Formula  Space group  System  experiment  Functional  Remark  Volume [Å³/atom]
MgZn4S4Se  No. 160  +1.5% biaxial strain in the (10-10) plane  -  PBEsol  -  20.8
HgZn3Se2Te2  No. 156  -3% biaxial strain in the (0001) plane  -  PBEsol+U  -  25.1
Nb2CAl MAX phase  No. 194  -  -  PBE  -  14.8
Hf3Nb2N5  No. 166  -1% uniaxial strain along [1-100]  -  r²SCAN  -  11.1
cubic BaTiO3  Pm-3m  +3% uniaxial strain along [111]  unstrained BaTiO3 (Pm-3m): volume = 12.87 Å³/atom (diffraction)  PBEsol  -  12.8
Mo6PtAl  No. 115  +3% uniaxial strain along [100]  -  PBEsol  -  15.3
hcp Re  -  +1.6% uniaxial strain along [1-100]  unstrained Re (P63/mmc): volume = 14.71 Å³/atom (diffraction)  r²SCAN  -  14.8
Au5Sn  R32  -1.5% biaxial strain in the (0001) plane  unstrained Au5Sn (R32): volume = 17.88 Å³/atom (diffraction)  PET-OMAD-S (machine-learned potential)  -  17.7
Ga2AlP3  No. 36  Cmc21 order with 56% unlike pairs  -  PBEsol  -  20.2
IrPt4Al7  P2/m  at 4 GPa  -  PET-OMAD-S (machine-learned potential)  -  16.5
zinc-blende GaN  -  at 4.5 GPa  GaN (P63mc) at ambient pressure: volume = 11.52 Å³/atom (diffraction)  PET-OMAD-S (machine-learned potential)  -  11.1
SnSi2C3  I-4m2  -1.2% biaxial strain in the (001) plane  -  PBEsol  -  11.8
TiBr4  C2/c  -  TiBr4 (Pa-3): volume = 35.67 Å³/atom (diffraction)  PET-MAD-S 1.6+D3(BJ) (machine-learned potential)  -  29.5
PbSn2Se3  P-3m1  -  -  PBEsol  -  26.9
Si2N2O  Cmc21  -1% biaxial strain in the (001) plane  unstrained Si2N2O (Cmc21): volume = 11.81 Å³/atom (diffraction)  PET-OMat-S (machine-learned potential)  -  11.9
AgCu5Sb2  Amm2  -  -  PBE  -  16.3
KO3Br  No. 160  -  volume = 16.95 Å³/atom (diffraction)  PBEsol  -  16.7
InGaAsSb  No. 156  -1% biaxial strain in the (0001) plane  -  PBE  -  29.6
TiPtNi2Si4  No. 6  +1.5% uniaxial strain along [001]  -  PET-OMat-S (machine-learned potential)  doubtful: it relaxed to a cell whose proportions differ from the given one's by over 8%  13.9
KLiTaNbS6  No. 146  -  -  SevenNet-0+D3(BJ) (machine-learned potential)  -  21.5
Cs2PbGeI6  P4/mmm  at 1.5 GPa  -  PET-OMat-S+D3(BJ) (machine-learned potential)  -  42.9
GeC3Si6  No. 8  +1% biaxial strain in the (001) plane  -  PET-OMat-S (machine-learned potential)  -  14.6
ZnSiPAs  No. 24  -  -  PBE  -  20.7
RuIr2NbO8  No. 35  -1.6% uniaxial strain along [001]  -  MACE-MPA-0 (machine-learned potential)  -  11.4